First-principles data

Formula; Space group; System; Method; Remark; Result; measured
CuMoNb2; P4/mmm, #123; -; r2SCAN; -; V/N 15.9 Å^3/atom; -
In3La6PSe2; C2/m, #12; -; PBEsol; without LO-TO splitting; ω_max(Γ) 308 cm⁻¹; -
SnPTe3; P21/m; -; PBEsol; -; density of states within about 0.2 eV of the Fermi energy 0.380 states/eV per atom; -
CuO; P42/mmc, #131; +1.5% biaxial strain parallel to (110); PET-OMAD-S (machine-learned potential); -; V/N 10.7 Å^3/atom; unstrained CuO (C2/c): volume = 10.13 Å³/atom (diffraction)
YLaO3; R-3, #148; +0.75% biaxial strain parallel to (11-20); PBEsol; -; calculated lowest direct bandgap 4.354 eV; -
Sn4NbTa; I422, #97; +4.5% biaxial strain parallel to (110); TM; -; density of states within about 0.2 eV of the Fermi energy 0.635 states/eV per atom; -
Ba3As2P; P-62m; -; PET-OMat-S+D3(BJ) (machine-learned potential); -; V/N 34.4 Å^3/atom; -
Sc4TeS2; Cmcm, #63; -; PBEsol; -; enthalpy of formation -1.52 eV per atom; -
NiCoFe2; P4/mmm, #123; (110) biaxial strain, ε∥ = -4.5%, ε⊥ = 0; PBEsol; -; "density of states within about 0.2 eV of the Fermi energy 1.102 states/eV per atom; avg. Fermi velocity vF 2.467 10⁵ m/s; spin polarization near the Fermi level -67.74 %; maximum local spin moment 2.533 μB; strain energy Es 83.68 meV atom⁻¹; half-trace of the in-plane stress tensor (compression negative) -30.49 GPa"; -
CoPtGeSi; P4mm, #99; -; HSE06; doubtful: a missing or small moment may come from starting with too little spin, or none; wavenumber of the lowest-lying optical phonon at the Brillouin zone centre (negative if imaginary) 135.3 cm⁻¹; -
C6H2F4O2; P21/c; +1% biaxial strain in the (010) plane; HSE06+D3(BJ); -; CBM effective mass 0.61 m_e; -
Cu2Ge; Pnma, #62; -; HSE06; doubtful: it includes the strain energy of another functional's geometry; enthalpy of formation 0.06 eV per atom; -
beta-HgS; -; under uniaxial strain of -2.4% in the [111] direction; rSCAN; -; V/N 26.0 Å^3/atom; unstrained HgS (F-43m): volume = 25.05 Å³/atom (diffraction)
Ti6NiIn; Pm-3; at 1.5 GPa; PBEsol; -; density of states within about 0.2 eV of the Fermi energy 1.206 states/eV per atom; -
BeTe; F-43m; +2.25% shear strain between [110] and [001]; HSE06; -; "average nearest-neighbor distance ⟨dNN⟩ 2.424 Å; shortest Te–neighbor distance in the first coordination shell 2.424 Å; maximum distance from Te to its first-shell neighbors 2.452 Å"; -
C6H10Cl4N4Ni; P-1, #2; -; HSE06+D3; doubtful: two programs disagree under rVV10; cell parameter a 6.974 Å; -
Zn2RuTi3; P4/mmm, #123; under uniaxial strain of +3% in the [001] direction; PBEsol; -; V/N 14.8 Å^3/atom; -
AgCuPd2La2Ca2; Cm, #8; -; HSE06; -; calculated energy gap 0.00 eV; -
Y4N2STe2; C2/m, #12; -; r2SCAN; -; enthalpy of formation -2.00 eV per atom; -
GaCo4Pt4; I4/mmm, #139; -; HSE06; doubtful: it includes the strain energy of another functional's geometry; enthalpy of formation -0.39 eV per atom; -
CdPbTe2; Amm2, #38; -; rev-vdW-DF2; -; enthalpy of formation -0.23 eV per atom; -
Al3Ga4P6As; R3m; -; evGW0@r2SCAN; -; calculated lowest direct bandgap 2.522 eV; -
Ga3B3N4As2; Amm2, #38; -; HSE06+D3(BJ); -; calculated energy gap 0.00 eV; -
A15 Cr3Ge; -; -; r2SCAN; -; enthalpy of formation 0.08 eV per atom; -